DFT results

HSE06 gives layered lithium chromite a computed minimum vertical gap between the valence and conduction bands of 5.04 eV, a ρ of 4.35 g cm⁻³ and a decomposition energy ΔEd (compound minus competing phases) of -145 meV atom⁻¹.

r²SCAN gives alpha-VNaO2 a computed minimum vertical gap between the valence and conduction bands of 0.75 eV.

HSE06 gives orthorhombic LaYO3 (Pnma) a computed minimum vertical gap between the valence and conduction bands of 6.36 eV, a computed band gap with SOC of 6.34 eV, a ρ of 6.04 g cm⁻³ and a decomposition energy ΔEd (compound minus competing phases) of 31 meV atom⁻¹.

HSE06 predicts that BeLiKH4 (P63, #173) has a computed minimum vertical gap between the valence and conduction bands of 6.52 eV.

HSE06 predicts that BaP3 (C2/m) has a computed minimum vertical gap between the valence and conduction bands of 0.56 eV.

HSE06 predicts that GaNa5Ge2 (P21/m, #11) has a computed minimum vertical gap between the valence and conduction bands of 0.99 eV and a computed band gap with SOC of 0.39 eV.

HSE06 gives SnSr3S4 (Pmmm, #47) a computed minimum vertical gap between the valence and conduction bands of 2.23 eV.

HSE06 predicts that Ta4Ba3O12 (P-6m2, #187) has a computed minimum vertical gap between the valence and conduction bands of 1.87 eV and a computed band gap with SOC of 1.18 eV.

r²SCAN gives RuGaO4 (P2/c, #13) a computed minimum vertical gap between the valence and conduction bands of 0.78 eV and a computed band gap with SOC of 0.70 eV.

HSE06 predicts that Ca3V2O7 (Cmc21) has a computed minimum vertical gap between the valence and conduction bands of 2.43 eV, a ρ of 4.02 g cm⁻³ and a decomposition energy ΔEd (compound minus competing phases) of 21 meV atom⁻¹.

r²SCAN+U gives V3LiO3F7 (P1, #1) a computed minimum vertical gap between the valence and conduction bands of 1.08 eV.

HSE06 predicts that V2In2O7 (Fd-3m, #227) has a computed minimum vertical gap between the valence and conduction bands of 2.64 eV, a ρ of 6.24 g cm⁻³ and a decomposition energy ΔEd (compound minus competing phases) of 91 meV atom⁻¹.

r²SCAN+rVV10 gives CsK2PrSb2O6 (P-3m1) (remark: 4f levels left out) a computed minimum vertical gap between the valence and conduction bands of 3.43 eV.

HSE06 predicts that cubic CaZrF6 (Fm-3m) has a computed minimum vertical gap between the valence and conduction bands of 9.25 eV.

HSE06 gives Cu2CdSiSe4 (Pmn21) a computed minimum vertical gap between the valence and conduction bands of 1.58 eV and a computed band gap with SOC of 1.53 eV.

HSE06 gives Lu2CaTe4 (P2/m, #10) a computed minimum vertical gap between the valence and conduction bands of 1.22 eV.

HSE06 gives Sr3SiO (Pnma, #62) a computed minimum vertical gap between the valence and conduction bands of 0.76 eV. In experiments on it, the optical gap is 0.84 eV (from a Tauc plot for a direct gap, at room temperature, by diffuse reflectance, on a pressed powder).

HSE06 gives α-sodium metathioantimonite a computed minimum vertical gap between the valence and conduction bands of 1.45 eV and a computed band gap with SOC of 1.36 eV. In experiments on it, the optical gap is 1.73 eV (at room temperature, by diffuse reflectance, on a powder). In experiments on NaSbS2 (alloy, Fm-3m), the smallest direct gap is 2.0 eV (film, optical absorption).

HSE06 gives Ta3AlO9 (C2/c, #15) a computed minimum vertical gap between the valence and conduction bands of 5.06 eV and a computed band gap with SOC of 4.96 eV.

HSE06 predicts that CuV2O6 (P-1) has a computed minimum vertical gap between the valence and conduction bands of 3.79 eV, a ρ of 3.67 g cm⁻³ and a decomposition energy ΔEd (compound minus competing phases) of 2 meV atom⁻¹.

HSE06 gives BaSr2Sb2O8 (R-3m) a computed minimum vertical gap between the valence and conduction bands of 4.45 eV.

HSE06 gives In5RbS8 (C2/m, #12) a computed minimum vertical gap between the valence and conduction bands of 2.43 eV, a ρ of 4.48 g cm⁻³ and a decomposition energy ΔEd (compound minus competing phases) of 3 meV atom⁻¹.

HSE06 gives shirokshinite (Mg2NaKSi4O10F2) a computed minimum vertical gap between the valence and conduction bands of 7.27 eV.

HSE06 gives LiSiB (P63mc, #186) a computed minimum vertical gap between the valence and conduction bands of 2.04 eV.